Computed values

formula, space group, case, method, remark, result, expt.
Sr2Mg2Ge3 (strontium magnesium germanide), "Cmcm, no. 63", -, DFT-r2SCAN, -, "ωp,min over all directions 1.05 eV; free-carrier plasma frequency along the direction where it is highest 2.25 eV; a-axis plasma frequency 2.25 eV; plasma frequency along the b axis 1.05 eV; plasma frequency along the c axis 1.38 eV; rms electron velocity at the Fermi level 3.35 10⁵ m/s", -
CoNi4Zn2Si8 (cobalt nickel zinc silicide), "C2/m, no. 12", -, DFT-r2SCAN, -, shear modulus 55 GPa; E 149 GPa, -
Y4ZrRuRhN, "C2, no. 5", spin-orbit: if heavy, "phonons alone in r2SCAN, at 300 K", -, "intrinsic (phonon-limited) resistivity ρe-ph at T = 300 K (r²SCAN plus SOC correction, if any) 179.59 micro-ohm cm; electron mean free path λ at 300 K (r2SCAN, with any SOC correction) 1.9 nm", -
CeHf7O16, P-42m, -, DFT-r2SCAN, -, shear modulus 41 GPa; E 115 GPa, -
RaGaSi5, Pnma, -, DFT-r2SCAN, -, net spin moment 0.0 Bohr magnetons per atom, -
Cs2NaNi2PtRhTe6, C2/m, -, r2SCAN+rVV10, -, average volume per atom 29 Å^3/atom, -
SiTeS, I212121, (211) surface, r2SCAN+rVV10, perhaps lowered by a distortion, surface energy γ 0.7 J m-2, -
IrSi (iridium silicide), "P213, no. 198", -, DFT-r2SCAN, -, average volume per atom 13 Å^3/atom, IrSi (Pnma): volume 13.99 Å³/atom (diffraction)